Relaxed structures from a DFT study of Ir on Te's site in TeO2 (P41212)

They can include metastable forms and reference structures, such as a clean host or a free molecule. Learned potentials proposed many of the starting structures, and made any amorphous part.

A periodic cell (IrO32Te15, charge -5), relaxed in r2SCAN with forces of up to 0.25 eV/Å left:
48
Lattice="-9.6885 0 0 0 -9.6885 0 -4.8443 -4.8443 7.7035" pbc="T T T"
Te -4.729 -9.666 0
Ir -9.556 -9.584 0.017
Te -9.601 -4.789 0.015
Te -4.591 -4.652 0.016
O -8.044 -6.151 0.334
O -3.137 -1.281 0.274
O -3.046 -6.151 0.496
O -8.094 -1.279 0.478
O -4.054 -8.595 1.389
O -3.932 -3.571 1.379
O -8.937 -3.789 1.474
O -1.017 -10.245 1.572
O -8.853 -8.425 1.563
Te -2.296 -2.092 1.834
Te -7.452 -7.199 1.856
Te -2.49 -7.242 1.923
Te -7.452 -2.304 1.908
O -6.134 -5.245 2.012
O -10.959 -5.566 2.464
O -6.232 -10.268 2.556
O -3.642 -11.22 3.063
O -3.694 -6.781 3.263
O -8.482 -6.494 3.293
O -8.588 -11.668 3.366
Te -5.303 -5.26 3.786
Te -10.081 -10.224 3.931
Te -4.941 -9.804 3.869
Te -9.797 -5.004 3.856
O -6.759 -3.756 4.333
O -11.323 -3.722 4.415
O -11.577 -8.592 4.458
O -6.303 -8.489 4.65
O -5.397 -11.084 5.199
O -10.351 -6.184 5.235
O -10.057 -11.085 5.693
Te -7.102 -12.34 5.81
Te -12.031 -7.385 5.799
Te -11.996 -12.373 5.859
Te -6.907 -7.191 5.931
O -5.426 -5.871 6.185
O -8.567 -4.17 6.244
O -13.227 -4.079 6.171
O -13.378 -8.949 6.331
O -8.35 -8.853 6.341
O -10.936 -7.924 7.225
O -6.072 -12.954 7.253
O -10.944 -12.969 7.38
O -6.06 -8.05 7.45

A periodic cell (IrO32Te15, charge -4, atomic moments summing to 0.9 μB), relaxed in r2SCAN with forces of up to 0.17 eV/Å left:
48
Lattice="-9.6885 0 0 0 -9.6885 0 -4.8443 -4.8443 7.7035" pbc="T T T"
O -1.241 -7.799 0.034
Te -9.621 -4.832 0.137
O -8.101 -1.281 0.425
O -3.091 -6.084 0.565
O -3.167 -1.348 0.575
O -8.349 -6.243 0.658
O -4.212 -8.503 1.331
O -4.224 -3.748 1.507
O -9.017 -3.775 1.583
Te -2.475 -7.304 1.846
Te -7.459 -2.327 1.787
Te -7.67 -7.456 2.134
Te -2.472 -2.387 2.091
O -9.198 -8.547 2.158
O -6.035 -10.464 2.269
O -5.973 -5.807 2.338
O -10.816 -5.692 2.394
O -10.978 -10.478 2.533
O -8.485 -11.409 3.283
O -3.578 -6.598 3.289
O -3.675 -11.505 3.37
Te -4.846 -5.011 3.544
O -8.363 -6.428 3.587
Te -5.235 -9.693 3.796
Te -9.744 -9.878 3.868
Te -9.793 -5.052 3.868
O -6.694 -8.52 3.984
O -6.643 -3.725 3.96
O -11.472 -3.606 4.211
O -11.508 -8.637 4.451
O -5.68 -10.95 5.197
O -10.554 -6.092 5.239
O -5.168 -6.027 5.234
O -10.31 -11.108 5.257
Te -6.928 -12.54 5.657
Te -12.053 -12.219 5.67
Te -12.077 -7.503 5.833
O -13.184 -4.04 6.158
O -8.612 -4.397 6.269
O -13.274 -9.125 6.471
O -8.329 -8.94 6.46
Te -6.924 -6.518 6.473
Ir -5.356 -4.484 6.693
O -10.9 -12.828 7.123
O -10.865 -7.984 7.191
O -5.837 -7.671 7.455
Te -9.83 -14.384 7.663
Te -9.495 -9.636 7.664

A periodic cell (IrO32Te15, charge -1), relaxed in r2SCAN with forces of up to 0.21 eV/Å left:
48
Lattice="-9.6885 0 0 0 -9.6885 0 -4.8443 -4.8443 7.7035" pbc="T T T"
Ir -9.554 -9.554 0
Te -9.518 -4.748 0.012
Te -4.677 -4.678 0.002
O -8.028 -1.197 0.395
O -3.14 -1.201 0.408
O -7.95 -6.025 0.524
O -3.125 -6.006 0.557
O -4.155 -8.439 1.411
O -8.974 -3.633 1.432
O -4.13 -3.547 1.401
O -9.002 -8.456 1.546
Te -7.442 -2.238 1.835
Te -2.508 -2.236 1.847
Te -7.492 -7.221 1.938
Te -2.569 -7.13 1.974
O -10.807 -10.271 2.099
O -10.954 -5.517 2.43
O -6.135 -10.296 2.465
O -6.114 -5.582 2.662
O -8.549 -11.438 3.276
O -3.585 -11.327 3.269
O -8.587 -6.631 3.36
O -3.675 -6.61 3.415
Te -9.799 -9.816 3.707
Te -4.961 -9.803 3.852
Te -9.837 -4.992 3.852
Te -4.97 -4.955 3.996
O -11.452 -8.517 4.289
O -11.475 -3.743 4.344
O -6.484 -8.429 4.437
O -6.59 -3.701 4.429
O -10.426 -10.957 5.044
O -5.451 -10.975 5.242
O -10.359 -6.108 5.276
O -5.427 -5.962 5.604
Te -11.973 -7.416 5.732
Te -12.067 -12.334 5.764
Te -7.082 -12.285 5.87
Te -7.083 -7.351 5.858
O -13.302 -4.155 6.157
O -13.285 -8.997 6.29
O -8.39 -8.973 6.306
O -8.476 -4.131 6.271
O -10.851 -7.971 7.149
O -10.869 -12.795 7.176
O -6.041 -12.872 7.31
O -6.044 -7.982 7.296
Te -9.594 -14.363 7.689

A periodic cell (IrO32Te15, atomic moments summing to 0.9 μB), relaxed in r2SCAN with forces of up to 0.20 eV/Å left:
48
Lattice="-9.6885 0 0 0 -9.6885 0 -4.8443 -4.8443 7.7035" pbc="T T T"
Te -4.68 -9.571 0
Te -9.564 -4.692 0
O -3.089 -6.014 0.498
O -3.16 -1.195 0.531
O -7.936 -1.05 0.456
O -8.031 -6.065 0.594
O -4.176 -8.405 1.4
O -4.169 -3.619 1.435
O -9.016 -3.535 1.385
O -9.127 -8.523 1.649
Te -2.559 -7.145 1.911
Te -2.572 -2.289 1.944
Te -7.453 -2.195 1.868
Te -7.386 -7.105 2.012
O -6.114 -10.329 2.428
O -10.905 -5.543 2.426
O -11.068 -10.36 2.497
O -6.129 -5.546 2.451
O -3.731 -11.474 3.35
O -8.578 -11.393 3.303
O -3.673 -6.598 3.32
O -8.498 -6.589 3.442
Te -9.861 -9.816 3.82
Te -4.99 -9.824 3.845
Te -9.819 -4.974 3.848
Te -4.982 -5.019 3.872
O -6.63 -8.554 4.349
O -11.416 -3.618 4.25
O -11.435 -8.503 4.384
O -6.546 -3.719 4.404
O -5.516 -6.209 5.217
O -10.381 -10.948 5.264
O -5.501 -10.937 5.267
O -10.4 -6.037 5.282
Te -11.928 -12.206 5.689
Te -7.032 -12.288 5.841
Te -11.988 -7.404 5.802
Te -7.124 -7.409 5.771
O -13.347 -4.286 6.052
O -13.23 -9.028 6.315
O -8.446 -9.015 6.279
O -8.343 -4.18 6.34
O -10.887 -12.869 7.098
O -5.843 -12.726 7.24
O -6.019 -7.997 7.174
O -10.842 -7.925 7.206
Ir -14.132 -14.13 7.691
Te -9.549 -9.552 7.702

A periodic cell (IrO64Te31, charge -1), relaxed in r2SCAN with forces of up to 0.17 eV/Å left:
96
Lattice="0 9.6885 -7.7035 9.6885 0 -7.7035 -9.6885 0 -7.7035" pbc="T T T"
O -1.051 9.126 -21.059
O 1.161 7.973 -19.795
Te -0.103 9.589 -19.43
O -0.786 8.395 -18.118
O 4.149 8.398 -17.864
Te -2.269 7.134 -17.408
Te 2.549 7.104 -17.342
O -3.573 5.521 -16.795
O 1.281 5.49 -16.803
O -1.103 6.653 -16.012
O 3.681 6.584 -15.916
Te -4.69 4.997 -15.388
Te 0.125 4.995 -15.405
Te 4.987 4.986 -15.401
Ir 0.115 0.151 -15.243
O 6.558 8.503 -15.01
O -3.099 3.701 -14.866
O 1.666 3.663 -14.881
O -8.027 8.539 -14.923
O -3.041 8.589 -14.854
O 1.728 8.537 -14.846
O 0.646 6.122 -13.988
O 5.567 6.141 -14.006
O -4.179 6.15 -14
O 0.595 1.352 -13.764
Te 7.145 7.43 -13.586
Te -2.55 2.539 -13.484
Te 2.205 2.495 -13.49
Te -7.448 7.426 -13.54
Te -2.553 7.42 -13.463
Te 2.261 7.389 -13.454
O -6.126 4.133 -12.961
O -1.234 4.136 -12.958
O 3.63 4.202 -12.998
O -6.115 9.013 -12.993
O 3.598 8.97 -12.976
O -1.245 8.943 -12.837
O -3.686 3.083 -12.074
O -3.697 7.936 -12.059
O 6.152 8.104 -12.14
O 1.235 3.135 -11.992
O 6.012 3.068 -12.042
O 1.185 7.9 -11.993
Te 4.697 4.686 -11.552
Te -5 9.534 -11.563
Te 9.53 4.648 -11.516
Te -4.997 4.655 -11.517
Te -0.124 4.689 -11.54
Te 4.662 9.573 -11.544
Te -0.127 9.524 -11.418
O -1.778 1.152 -11.142
O 7.891 5.901 -11.051
O 3.073 1.125 -11.039
O -6.622 5.99 -11.049
O -1.717 6.01 -11.027
O 3.078 5.954 -11.012
O 4.153 3.532 -10.151
O 4.214 8.345 -10.189
O -5.515 3.549 -10.13
O 9.046 3.511 -10.091
O -0.683 3.556 -10.142
O -0.626 8.399 -9.97
Te -2.294 2.248 -9.69
Te -7.3 2.12 -9.57
Te 2.556 2.273 -9.64
Te -2.276 7.125 -9.612
Te 2.555 7.124 -9.631
Te 7.426 2.188 -9.517
O 6.015 0.66 -9.16
O 1.265 0.637 -9.114
O -3.632 0.676 -9.145
O -3.592 5.517 -9.118
O 1.218 5.541 -9.105
O -1.186 1.695 -8.273
O -6.115 1.615 -8.181
O 3.66 1.743 -8.201
O -1.229 6.543 -8.155
O 3.658 6.593 -8.201
O 8.42 1.621 -8.034
Te -4.716 0.121 -7.702
Te 0.137 0.138 -7.7
Te 4.932 0.129 -7.711
Te 0.127 4.966 -7.683
O -3.09 3.697 -7.173
O 1.748 3.704 -7.178
O 5.518 1.24 -6.31
O -4.21 1.291 -6.317
O 0.628 1.293 -6.311
O 0.636 6.089 -6.262
Te -2.581 2.546 -5.773
Te 2.282 2.568 -5.768
O -1.257 4.106 -5.247
O 1.151 3.066 -4.348
O 3.007 1.057 -3.319
O -1.731 1.074 -3.245
O 1.124 0.665 -1.474

A periodic cell (IrO64Te31, charge +1, atomic moments summing to 1.8 μB), relaxed in r2SCAN:
96
Lattice="0 9.6885 -7.7035 9.6885 0 -7.7035 -9.6885 0 -7.7035" pbc="T T T"
O -0.949 9.168 -21.074
O 1.17 7.939 -19.725
Te -0.105 9.604 -19.36
O -0.805 8.398 -18.103
O 4.14 8.397 -17.872
Te -2.292 7.087 -17.399
Te 2.559 7.108 -17.333
O -3.612 5.511 -16.798
O 1.292 5.479 -16.813
O -1.114 6.618 -16.001
O 3.694 6.579 -15.92
Te -4.717 4.98 -15.374
Te 0.141 5.008 -15.401
Ir 0.191 0.263 -15.13
O 6.577 8.523 -15.01
O -3.108 3.697 -14.865
O 1.755 3.718 -14.857
O -3.079 8.556 -14.889
O 1.763 8.553 -14.866
O -8.152 8.589 -14.817
O -4.188 6.121 -13.969
O 0.65 6.156 -13.999
O 5.581 6.154 -14.003
O 0.562 1.447 -13.73
Te 7.145 7.408 -13.618
Te -2.578 2.557 -13.461
Te -7.462 7.399 -13.463
Te -2.573 7.404 -13.485
Te 2.289 7.393 -13.482
Te 2.36 2.648 -13.432
O -1.226 4.121 -12.954
O -6.115 4.164 -12.978
O 3.674 4.186 -12.976
O -6.146 9.002 -13.001
O 3.615 8.97 -12.976
O -1.225 8.959 -12.93
O 6.187 8.102 -12.154
O -3.711 3.101 -12.052
O -3.69 7.948 -12.073
O 6.031 3.058 -12.011
O 1.285 3.198 -11.987
O 1.206 7.91 -12.024
Te -5.01 4.689 -11.552
Te -5.02 9.531 -11.574
Te 4.71 9.535 -11.554
Te 9.533 4.614 -11.486
Te -0.15 4.719 -11.53
Te 4.754 4.669 -11.489
Te -0.125 9.462 -11.489
O -1.747 1.164 -11.146
O -6.622 5.988 -11.065
O 3.078 1.143 -11.045
O -1.787 5.945 -11.04
O 3.1 5.917 -11.003
O 7.888 5.859 -11.035
O -5.577 3.531 -10.152
O 4.253 8.303 -10.205
O -0.652 3.545 -10.138
O 4.194 3.517 -10.12
O 9.057 3.455 -10.071
O -0.643 8.291 -10.103
Te -2.257 2.258 -9.674
Te -7.129 2.274 -9.63
Te 2.545 2.262 -9.624
Te -2.288 7.114 -9.643
Te 2.583 7.105 -9.641
Te 7.43 2.135 -9.528
O -3.595 0.671 -9.151
O 6.011 0.669 -9.156
O 1.266 0.644 -9.123
O -3.605 5.474 -9.135
O 1.223 5.554 -9.104
O -8.633 0.672 -9.005
O -1.161 1.702 -8.253
O -6.059 1.698 -8.2
O 3.647 1.727 -8.185
O -1.242 6.545 -8.174
O 3.646 6.601 -8.172
O 8.401 1.47 -8.002
Te -4.683 0.127 -7.71
Te 0.15 0.132 -7.695
Te 4.931 0.131 -7.697
Te -4.684 4.984 -7.692
Te 0.132 4.98 -7.684
O 1.738 3.704 -7.17
O -3.083 3.704 -7.149
O 5.512 1.241 -6.295
O -4.196 1.282 -6.307
O 0.655 1.282 -6.295
O 0.64 6.122 -6.266
Te -2.564 2.541 -5.76
Te 2.271 2.551 -5.78
O -1.227 4.075 -5.237
O 1.196 3.056 -4.318
O 3.032 1.032 -3.259
O -1.739 1.031 -3.241

A periodic cell (IrO64Te31, charge +3, atomic moments summing to 1.8 μB), relaxed in r2SCAN with forces of up to 0.11 eV/Å left:
96
Lattice="0 9.6885 -7.7035 9.6885 0 -7.7035 -9.6885 0 -7.7035" pbc="T T T"
O -1.395 9.079 -20.704
O 1.013 7.95 -19.867
Te -0.239 9.588 -19.297
O -1.748 6.008 -18.737
O -0.74 8.483 -17.866
O 4.06 8.481 -17.869
Te -2.272 7.121 -17.318
Te 2.55 7.135 -17.346
O -3.556 5.486 -16.846
O 1.295 5.495 -16.802
O 3.714 6.612 -15.961
O -1.123 6.613 -15.91
Te -4.669 4.936 -15.431
Te 0.14 5.028 -15.392
Te 4.985 5.02 -15.39
O -8.36 8.268 -15.152
O -3.087 3.638 -14.941
O 1.715 3.645 -14.884
O 6.581 8.462 -14.934
O 1.687 8.544 -14.837
O -3.094 8.579 -14.804
O 0.668 0.95 -14.178
O -4.152 6.052 -14.001
O 5.483 6.106 -13.959
O 0.683 6.108 -13.939
Te -7.571 7.416 -13.559
Te -2.59 2.591 -13.445
Te 2.351 2.655 -13.428
Te -2.616 7.395 -13.415
Te 7.121 7.429 -13.444
Te 2.243 7.45 -13.421
O -6.253 9.047 -13.053
O -6.168 4.235 -13.018
O 3.525 9.069 -12.959
O 3.582 4.134 -12.945
O -1.396 4.26 -12.897
O -1.252 8.883 -12.717
O -3.79 3.127 -12.104
O 1.058 3.075 -12.135
O -3.835 7.893 -12.074
O 5.937 7.954 -12.061
O 6.013 3.079 -12.018
O 1.184 7.958 -11.914
Te -5.008 4.814 -11.671
Te -5.09 9.534 -11.633
Te 4.7 9.561 -11.577
Te -0.172 4.74 -11.548
Te 4.764 4.667 -11.516
Te 9.532 4.676 -11.53
Te -0.091 9.596 -11.455
O -1.768 1.232 -11.075
O 3.059 1.214 -11.094
O -6.472 1.33 -11.099
O -6.627 6.064 -11.122
O 3.156 5.995 -11.048
O -1.608 6.193 -10.945
O 9.001 3.534 -10.114
O -0.705 3.636 -10.118
O 4.19 3.58 -10.113
O -5.485 3.744 -10.146
O 4.064 8.506 -10.134
Te -6.946 2.481 -9.685
O -0.51 8.752 -9.712
Te 7.411 2.216 -9.647
Te -2.281 2.313 -9.606
Te 2.547 2.259 -9.608
Te 2.604 7.087 -9.634
Te -2.325 7.117 -9.47
O -8.233 0.6 -9.279
O 6.134 0.641 -9.132
O -3.499 0.66 -9.092
O 1.288 0.667 -9.092
O -3.541 5.566 -9.102
O 1.228 5.585 -9.114
O 8.614 1.523 -8.302
O -5.917 1.836 -8.258
O 3.714 1.734 -8.227
O -1.111 1.806 -8.219
O 3.71 6.571 -8.218
O -1.189 6.568 -8.073
Te 4.991 0.141 -7.712
Te -4.664 0.175 -7.696
Te 0.127 0.169 -7.693
Te 0.127 4.951 -7.704
O 1.695 3.636 -7.241
O -3.103 3.71 -7.177
O 5.558 1.224 -6.277
O -4.205 1.314 -6.269
O 0.642 1.265 -6.239
O 0.672 5.979 -6.216
Te -2.562 2.572 -5.774
Te 2.253 2.558 -5.787
O -1.286 4.144 -5.241
O 1.161 3.102 -4.352
O -1.746 1.153 -3.393
Ir 0.248 0.123 -0.316

A periodic cell (IrO64Te31, charge -3), relaxed in r2SCAN with forces of up to 0.15 eV/Å left:
96
Lattice="0 9.6885 -7.7035 9.6885 0 -7.7035 -9.6885 0 -7.7035" pbc="T T T"
O -1.412 8.955 -20.559
O 1.129 8.035 -19.861
Te -0.2 9.579 -19.285
Te 4.713 9.588 -19.228
O -1.697 6.002 -18.735
O -0.726 8.421 -17.829
O 4.179 8.44 -17.833
Te -2.271 7.157 -17.351
Te 2.528 7.139 -17.33
O -3.543 5.486 -16.793
O 1.241 5.553 -16.794
O 3.662 6.575 -15.938
O -1.174 6.651 -15.908
O -0.963 1.872 -15.845
Te -4.7 4.987 -15.407
Te 0.086 5.004 -15.399
O -7.818 8.722 -14.968
O -3.038 8.511 -14.906
O 1.742 8.502 -14.891
O -3.122 3.666 -14.846
O 1.571 3.732 -14.785
O 6.531 8.518 -14.839
O -4.201 6.142 -14.019
O 0.604 6.15 -13.988
O 5.486 6.073 -14.022
Te 1.89 2.292 -13.579
Te -7.412 7.55 -13.572
O 0.235 1.272 -13.474
Te -2.533 7.415 -13.462
Te 2.279 7.351 -13.498
Te -2.585 2.537 -13.434
Te 7.089 7.373 -13.45
O -1.235 4.091 -12.976
O 3.682 4.091 -13.029
O 3.581 8.946 -13.002
O -1.27 8.962 -12.982
O -6.086 9.087 -12.952
O -6.136 4.162 -12.942
O 1.199 7.886 -12.055
O -3.69 7.989 -12.079
O 6.073 3.035 -12.026
O -3.69 3.118 -12.02
O 1.196 3.205 -11.961
O 5.929 7.806 -12.042
Te 4.709 4.657 -11.63
Te 4.654 9.555 -11.569
Te -5.032 4.708 -11.479
Te -0.131 4.653 -11.543
Te -0.109 9.488 -11.529
O -6.481 1.199 -11.152
O -1.801 1.201 -11.056
O -1.88 5.932 -11.07
O 3.12 6.002 -11.09
O -6.651 6.075 -11.083
O 3.085 1.141 -11.036
O -0.734 8.279 -10.252
O 4.162 3.555 -10.167
O 9.087 3.605 -10.156
O -0.741 3.583 -10.107
O -5.6 3.682 -10.079
O 4.092 8.457 -10.132
Te -2.314 7.088 -9.66
Te 2.539 7.105 -9.675
Te -2.335 2.279 -9.61
Te 2.596 2.315 -9.647
Te -7.393 1.89 -9.534
Te 7.552 2.276 -9.537
O 1.265 5.439 -9.17
O -3.534 0.604 -9.12
O 1.284 0.673 -9.093
O -3.611 5.482 -9.088
O 6.2 0.695 -9.012
O -5.955 1.569 -8.326
O -1.168 6.528 -8.273
O 3.67 6.568 -8.264
O -1.182 1.742 -8.219
O 3.719 1.763 -8.238
Te -4.683 0.084 -7.712
Te 0.146 0.145 -7.704
Te 4.994 0.137 -7.68
Ir -9.029 0.658 -7.703
Te -4.761 4.925 -7.704
Te 0.139 4.992 -7.728
O -3.113 3.657 -7.173
O 1.763 3.715 -7.17
O 0.696 6.196 -6.395
O -4.135 1.238 -6.314
O 0.675 1.28 -6.312
O 5.44 1.26 -6.235
Te -2.55 2.525 -5.778
Te 2.315 2.594 -5.759
O -1.251 4.178 -5.275
O 1.138 3.083 -4.372
Te -0.101 4.713 -3.883
O -1.652 1.131 -3.25
O 1.277 0.235 -1.931

A periodic cell (IrO64Te31, charge -2, atomic moments summing to 1 μB), relaxed in r2SCAN:
96
Lattice="0 9.6885 -7.7035 9.6885 0 -7.7035 -9.6885 0 -7.7035" pbc="T T T"
O -1.424 8.954 -20.533
O 1.121 8.008 -19.825
Te -0.193 9.58 -19.268
Te 4.703 9.585 -19.246
O -1.695 6.019 -18.738
O -0.721 8.438 -17.805
O 4.176 8.444 -17.845
Te 2.54 7.135 -17.329
Te -2.273 7.168 -17.343
O -3.546 5.505 -16.805
O 1.253 5.548 -16.782
O -0.858 1.914 -15.861
O 3.673 6.588 -15.93
O -1.18 6.658 -15.901
Te -4.696 5 -15.418
Te 0.077 5.012 -15.398
O -3.113 3.662 -14.866
O -3.063 8.53 -14.907
O 1.743 8.51 -14.893
O -7.931 8.721 -14.936
O 1.541 3.706 -14.777
O 6.548 8.504 -14.838
O -4.182 6.134 -14.014
O 5.494 6.072 -14.01
O 0.609 6.154 -13.989
Te -7.444 7.547 -13.557
O 0.289 1.21 -13.491
Te 1.913 2.332 -13.526
Te -2.544 7.422 -13.477
Te 2.282 7.35 -13.508
Te -2.578 2.546 -13.445
Te 7.114 7.37 -13.45
O -1.239 4.112 -12.971
O 3.638 4.072 -13.011
O -6.12 4.188 -12.983
O 3.611 8.941 -13.029
O -1.263 8.987 -12.98
O -6.105 9.087 -12.967
O 1.208 7.9 -12.061
O -3.698 7.986 -12.088
O 6.065 3.048 -12.03
O -3.693 3.122 -12.042
O 5.931 7.803 -12.046
O 1.177 3.177 -11.942
Te 4.698 4.656 -11.629
Te 4.723 9.504 -11.614
Te -5.025 4.715 -11.531
Te -0.148 4.686 -11.54
Te -0.099 9.488 -11.542
O 3.081 1.15 -11.051
O -1.779 1.227 -11.061
O -6.636 6.046 -11.069
O -1.85 5.956 -11.07
O 3.107 6.005 -11.076
O 4.171 3.561 -10.161
O 9.085 3.611 -10.163
O -0.705 8.302 -10.226
O 4.105 8.481 -10.157
O -5.603 3.622 -10.147
O -0.728 3.617 -10.095
Te -7.222 2.066 -9.719
Te -2.305 7.109 -9.659
Te 2.541 7.122 -9.67
Te -2.315 2.299 -9.611
Te 2.599 2.314 -9.646
Te 7.575 2.272 -9.543
O 1.253 5.497 -9.162
O -3.529 0.632 -9.127
O 1.296 0.682 -9.089
O -3.617 5.49 -9.108
O 6.262 0.69 -8.995
O -5.979 1.613 -8.363
O 3.743 1.754 -8.255
O -1.187 6.546 -8.252
O 3.674 6.597 -8.254
O -1.165 1.754 -8.22
Te -4.688 0.113 -7.731
Te 5.021 0.139 -7.688
Te 0.153 0.153 -7.706
Ir -9.063 0.64 -7.731
Te -4.743 4.941 -7.701
Te 0.13 5.008 -7.729
O -3.103 3.673 -7.179
O 1.751 3.722 -7.197
O 0.676 6.193 -6.369
O -4.156 1.267 -6.33
O 0.687 1.287 -6.305
O 5.47 1.252 -6.238
Te -2.554 2.539 -5.78
Te 2.308 2.587 -5.801
O -1.246 4.179 -5.279
O 1.172 3.099 -4.381
Te -0.108 4.728 -3.885
O 3.223 1.231 -3.551
O -1.641 1.144 -3.262
O 1.33 0.407 -1.874

A periodic cell (IrO64Te31, atomic moments summing to 0.9 μB), relaxed in r2SCAN with forces of up to 0.23 eV/Å left:
96
Lattice="0 9.6885 -7.7035 9.6885 0 -7.7035 -9.6885 0 -7.7035" pbc="T T T"
O -0.963 9.158 -21.126
O 1.173 7.973 -19.767
Te -0.085 9.608 -19.426
O -0.81 8.408 -18.158
O 4.151 8.406 -17.865
Te -2.266 7.118 -17.415
Te 2.561 7.107 -17.34
O -3.567 5.521 -16.779
O 1.308 5.476 -16.808
O -1.072 6.66 -16.033
O 3.698 6.586 -15.92
O -1.224 1.616 -15.704
Te -4.693 4.988 -15.382
Te 0.141 5.007 -15.411
Ir 0.15 0.211 -15.218
O 6.578 8.507 -15.015
O -3.103 3.695 -14.855
O 1.703 3.692 -14.875
O -8.103 8.542 -14.875
O 1.748 8.54 -14.852
O -3.06 8.57 -14.864
O -4.181 6.13 -13.973
O 0.65 6.137 -13.992
O 5.588 6.149 -14.004
O 0.615 1.388 -13.727
Te 7.153 7.412 -13.61
Te 2.261 2.549 -13.476
Te -2.557 2.551 -13.457
Te -7.447 7.427 -13.508
Te -2.566 7.404 -13.467
Te 2.273 7.386 -13.464
O -6.122 4.148 -12.97
O 3.658 4.199 -12.993
O -6.116 9.014 -12.998
O 3.603 8.966 -12.967
O -1.234 4.133 -12.947
O -1.243 8.956 -12.864
O 6.181 8.118 -12.161
O -3.702 3.092 -12.053
O -3.691 7.934 -12.057
O 6.032 3.061 -12.025
O 1.262 3.163 -11.992
O 1.188 7.9 -12.006
Te -5.002 9.541 -11.565
Te 9.536 4.635 -11.502
Te -5.017 4.664 -11.53
Te -0.125 4.701 -11.536
Te 4.723 4.676 -11.531
Te 4.694 9.547 -11.55
Te -0.119 9.493 -11.447
O -1.758 1.178 -11.168
O 7.895 5.882 -11.056
O -6.617 5.994 -11.061
O 3.085 1.136 -11.049
O 3.084 5.932 -11.005
O -1.733 5.988 -11.03
O 4.251 8.311 -10.202
O -5.571 3.516 -10.145
O 4.18 3.524 -10.138
O 9.056 3.497 -10.072
O -0.658 3.555 -10.136
O -0.635 8.359 -10.016
Te -2.261 2.255 -9.692
Te -7.19 2.218 -9.595
Te 2.566 2.27 -9.637
Te -2.274 7.121 -9.623
Te 2.575 7.116 -9.636
Te 7.437 2.177 -9.508
O 1.288 0.632 -9.118
O -8.578 0.669 -9.066
O -3.596 0.666 -9.148
O 6.04 0.673 -9.137
O -3.596 5.485 -9.13
O 1.226 5.557 -9.096
O -1.156 1.692 -8.278
O -6.068 1.673 -8.187
O 3.67 1.74 -8.197
O -1.237 6.544 -8.153
O 3.664 6.603 -8.188
Te -4.683 0.121 -7.707
Te 0.154 0.134 -7.706
Te 4.938 0.132 -7.698
Te -4.684 4.983 -7.691
Te 0.139 4.973 -7.675
O -3.081 3.703 -7.159
O 1.747 3.694 -7.177
O 5.522 1.228 -6.289
O -4.188 1.284 -6.314
O 0.643 1.283 -6.302
O 0.647 6.092 -6.247
Te -2.565 2.544 -5.766
Te 2.273 2.55 -5.775
O -1.234 4.089 -5.242
O 1.178 3.057 -4.33
O 3.015 1.03 -3.265
O -1.714 1.068 -3.222

A periodic cell (IrO64Te31, charge +2, atomic moments summing to 2.7 μB), relaxed in r2SCAN:
96
Lattice="0 9.6885 -7.7035 9.6885 0 -7.7035 -9.6885 0 -7.7035" pbc="T T T"
O -0.943 9.186 -21.111
O 1.167 7.959 -19.73
Te -0.099 9.608 -19.366
O -0.8 8.428 -18.111
O 4.136 8.414 -17.891
Te -2.295 7.083 -17.401
Te 2.571 7.123 -17.346
O -3.622 5.532 -16.816
O 1.306 5.488 -16.836
O -1.109 6.609 -16.011
O -6.023 6.627 -15.873
O 3.718 6.585 -15.945
Te -4.725 4.991 -15.382
Te 0.162 5.027 -15.413
Ir 0.134 0.235 -15.122
O 6.569 8.521 -15.026
O -3.098 3.719 -14.891
O 1.817 3.762 -14.871
O -3.078 8.565 -14.904
O 1.787 8.581 -14.891
O -8.172 8.577 -14.834
O -4.187 6.118 -13.969
O 0.661 6.186 -14.016
O 5.575 6.157 -14.013
O 0.661 1.411 -13.849
Te 7.124 7.385 -13.644
Te -2.58 2.587 -13.476
Te -7.466 7.407 -13.469
Te -2.568 7.414 -13.498
Te 2.304 7.422 -13.502
Te 2.478 2.755 -13.434
O -1.216 4.142 -12.968
O -6.104 4.201 -13.005
O 3.713 4.252 -12.976
O -6.152 9.01 -13.022
O 3.634 8.99 -12.99
O -1.22 8.964 -12.944
O 6.192 8.091 -12.166
O -3.715 3.139 -12.075
O -3.691 7.949 -12.089
O 6.034 3.079 -12.017
O 1.305 3.212 -12.042
O 1.219 7.94 -12.041
Te -4.989 4.753 -11.61
Te -5.02 9.539 -11.598
Te 4.748 9.541 -11.575
Te 9.535 4.613 -11.483
Te -0.135 4.743 -11.548
Te 4.802 4.707 -11.455
Te -0.114 9.472 -11.516
O -1.718 1.189 -11.165
O 3.09 1.174 -11.075
O -6.613 6.008 -11.091
O -1.756 5.975 -11.054
O -6.605 1.083 -10.994
O 3.135 5.935 -10.999
O 7.888 5.866 -11.04
O -5.544 3.592 -10.169
O -0.621 3.56 -10.159
O 4.271 8.332 -10.212
O 9.053 3.447 -10.073
O 4.215 3.539 -10.122
O -0.627 8.326 -10.101
Te -2.228 2.28 -9.687
Te -7.027 2.367 -9.694
Te -2.273 7.138 -9.656
Te 7.407 2.124 -9.553
Te 2.544 2.272 -9.644
Te 2.603 7.128 -9.643
O -3.565 0.694 -9.165
O 1.26 0.654 -9.172
O 5.986 0.677 -9.194
O -3.572 5.487 -9.151
O 1.241 5.586 -9.104
O -8.706 0.653 -8.954
O -1.133 1.725 -8.265
O -6.039 1.732 -8.238
O 3.632 1.73 -8.198
O -1.224 6.594 -8.178
O 8.308 1.359 -7.99
Te -4.659 0.146 -7.731
Te 0.161 0.148 -7.717
Te 4.927 0.143 -7.711
Te -4.663 4.994 -7.722
Te 0.142 5 -7.695
O -3.066 3.723 -7.159
O 1.734 3.719 -7.186
O -4.197 1.306 -6.321
O 0.675 1.294 -6.313
O 5.524 1.261 -6.321
O 0.639 6.126 -6.259
Te -2.557 2.559 -5.768
Te 2.273 2.56 -5.805
O -1.218 4.078 -5.239
O 1.219 3.072 -4.326
O -1.75 1.036 -3.264
